Calculated properties

| formula | symmetry | case | functional | mean atomic volume [Å³ per atom] | expt. |
|---|---|---|---|---|---|
| disilicon dinitride oxide | Cmc2_1 | - | RPBE | 12.4 | volume = 11.82 Å³/atom (diffraction) |
| CdO5Sn2 | Cmcm | ε_biax = -4.5% in the (001) plane | PBE | 14.0 | - |
| Si5Sn | Imm2 | - | PET-OMAD-S (machine-learned potential) | 22.0 | - |
| Tl5AlBi6 | I4/mmm | - | PET-OMAD-S (machine-learned potential) | 29.0 | - |
| AlB2-type vanadium diboride | - | - | vdW-DF-cx | 7.8 | volume = 7.93 Å³/atom (295 K, diffraction) |
| TiVO4 | I-4m2 | started as F222 | PBEsol | 10.9 | - |
| GST124 | I-4m2 | - | PBEsol | 30.7 | - |
| zinc blende mercury selenide | - | under 2 GPa | PBEsol | 27.8 | HgSe (F-43m) at ambient pressure: volume = 28.15 Å³/atom (diffraction) |
| PtS4Sn | P2/m | ε_biax = -1% in the (001) plane | PET-OMAD-S+D3(BJ) (machine-learned potential) | 18.3 | - |
| O8V3Zr | C2/m | -1% strain applied along the [010] axis | PBEsol | 10.4 | - |
| CrMo7N8 | P3m1 | - | rSCAN | 9.8 | - |
| N5Nb3V2 | Amm2 | - | PET-OMat-S (machine-learned potential) | 10.2 | - |
| Ba3ZrTi2O9 | P4/mmm | +1% biaxial strain in the (001) plane | PET-MAD-S 1.6 (machine-learned potential) | 13.7 | - |
| Li2PdAl | F-43m | - | LAK | 14.4 | volume = 13.72 Å³/atom (diffraction) |
| alpha′-Ag3In | Pm-3m | at 5 GPa | CHGNet 0.3.0 (machine-learned potential) | 18.0 | Ag3In (Pm-3m) at ambient pressure: volume = 17.79 Å³/atom (diffraction) |
| alpha-SnO | P4/nmm | +1% biaxial strain in the (001) plane | PBE+D3(BJ) | 17.7 | unstrained SnO (P4/nmm): volume = 17.48 Å³/atom (diffraction) |
| HgZn2S2Se | P3m1 | - | Stillinger-Weber (force field) | 22.3 | - |
| ordered Ta0.5Nb0.5Al3 | C2/m | ordered C2/m structure with 83% unlike-atom pairs | PBEsol | 15.6 | - |
| Ba3MgOP2 | P4/mmm | - | PBE | 32.9 | - |
| Al4S2SeTe | Pm | - | PET-OMat-S (machine-learned potential) | 27.0 | - |
| RbPb2PBr2 | P-6m2 | +2% biaxial strain in the (0001) plane | PBEsol | 32.1 | - |
| rock-salt NbC | Fm-3m | - | PBE | 11.4 | volume = 11.16 Å³/atom (diffraction) |
| N2ScY | Cm | - | PBE | 13.2 | - |
| half-Heusler NbCoSb | F-43m | +1.6% biaxial strain in the (001) plane | PET-OMAD-S (machine-learned potential) | 17.5 | - |